DFT results

HSE06 run on Sr2Mg2Zn3CuSi4 [Cm, #8] finished: calculated electronic band gap = 0.0 eV
r²SCAN+SOC run on VRh3Ga2 [P4/mmm], (110) surface, 6.0 Å film finished: calculated electronic band gap = 0.0 eV
GGA-PBEsol run on Ti6Cd2P [P-62m] finished: calculated electronic band gap = 0.0 eV
r²SCAN run on Mg4Cu2AuGe [C2/m, #12] finished: calculated electronic band gap = 0.0 eV
HSE06 run on Ni4Co8Pd3Pt [P3m1, #156] finished: calculated electronic band gap = 0.0 eV
GW (G0W0@r²SCAN) run on MgNiO3 [R-3, #148] finished: calculated electronic band gap = 2.8 eV
HSE06 run on ordered TlBr0.8I0.2 [C2/m, #12] finished: calculated electronic band gap = 2.9 eV
HSE06 run on Cu2La2O2SSe [P4mm, #99] finished: calculated electronic band gap = 2.9 eV
optPBE-vdW run on ordered Zn2Si0.5Ge0.5Se4 [I-4, #82] finished: calculated electronic band gap = 0.9 eV
HISS run on AuSn3Sb [P21/c, #14], (100) surface plane, 9.6 Å film finished: calculated electronic band gap = 0.0 eV
HSE06 run on Hf2Si [P-62m, #189] finished: calculated electronic band gap = 0.0 eV
HSE06 run on Au3SnSb2 [Fmmm, #69] finished: calculated electronic band gap = 0.0 eV
HISS run on MgTi5 [P-6m2, #187], (11-20) surface plane, 5.8 Å film finished: calculated electronic band gap = 0.0 eV
HSE06 run on La8AgCu2 [C2/m, #12] finished: calculated electronic band gap = 0.0 eV
r²SCAN+rVV10 run on Pd6ZnSi [I4/mmm, #139], (100) surface plane, 4.0 Å film finished: calculated electronic band gap = 0.0 eV
GGA-PBEsol run on Hf2Ge [I4/mcm], (100) surface, 6.5 Å film finished: calculated electronic band gap = 0.0 eV; vs measured: bulk Hf2Ge (I4/mcm): band gap = 0 eV (metallic, no gap)